| compound | symmetry | case | functional | remark | result | measured |
|---|---|---|---|---|---|---|
| MgCdZn₂O₄ | I4/mmm | - | MACE-MPA-0 (machine-learned potential) | - | enthalpy of formation -1.65 eV per atom | - |
| (100)-oriented tetratantalum hafnium pentacarbide surface | C2/m | 4.6 Å slab | DFT (PBEsol) | - | E_vac − EF 4.52 eV | - |
| AuCu3-type YIn₃ | - | - | r2SCAN meta-GGA | - | DOS near EF (about ±0.4 eV) 0.387 states/eV per atom | - |
| MnFeGe4 | I422 | - | MACE-MPA-0 (machine-learned potential) | - | softest optical mode frequency at q = 0 (negative if unstable) 107.0 1/cm | - |
| (110)-oriented NiCu₂ surface | Fm-3m | 11.3 Å slab | EAM (force field) | - | γ_surf 1.91 J/m2 | - |
| InSe | R3m | sheet, 2 layers | rev-vdW-DF2 | - | electron affinity (EA) 4.78 eV | InSe (layered, R3m): electron affinity 4.45 eV (few layers) |
| (010)-oriented orthorhombic lithium indium diselenide surface | - | 8.4 Å slab | rev-vdW-DF2 | - | electron affinity (EA) 4.31 eV | - |
| Zn₂GeSiN₄ | Pc | - | DFT (PBE) | - | direction-averaged hole mass mh (harmonic mean) 0.698 m₀ | - |
| (100)-oriented YMn₂GeC surface | Cmcm | 5.6 Å slab | DFT (PBEsol) | - | calculated energy band gap 0.00 eV | - |
| (0001)-oriented corundum-type indium oxide surface | - | 9.7 Å slab | DFT (PBE) | doubtful: it includes the strain energy of another functional's geometry | γ_surf 1.07 J/m2 | - |
| In₃Al₂P₃As₂ | R3m | - | PET-OMat-S (machine-learned potential) | - | cell volume per atom 25.2 Å³ per atom | - |
| HfTiGe2O8 | Immm | neutral O vacancy (next to 2 Ge and 1 Hf), 36-atom cell | DFT (PBEsol) | - | average outward displacement of the defect's nearest neighbors -0.025 angstrom; largest host-atom relaxation distance 0.689 angstrom | - |